{"compound": "zinc-blende magnesium selenide", "space_group": "F-43m", "method": "r²SCAN", "calculated energy gap [eV]": 3.3, "measured": "band gap = 4.05 eV (zinc blende, 300 K)"}
{"compound": "Ca2RuN2", "space_group": "I4/mmm", "system": "on the lattice of Ba2RuN2", "method": "r²SCAN", "remark": "doubtful", "calculated energy gap [eV]": 0.0}
{"compound": "Na2CdCl2Br2", "space_group": "I4/mmm", "method": "r²SCAN", "calculated energy gap [eV]": 3.2}
{"compound": "TaIrGe", "space_group": "F-43m", "system": "+2.4% biaxial strain in the (110) plane", "method": "DD-PBE0", "calculated energy gap [eV]": 1.1, "measured": "unstrained TaIrGe (cubic half-Heusler (LiAlSi-type), F-43m): band gap = 1.64 eV (ceramic, 300 K, UV-vis diffuse reflectance)"}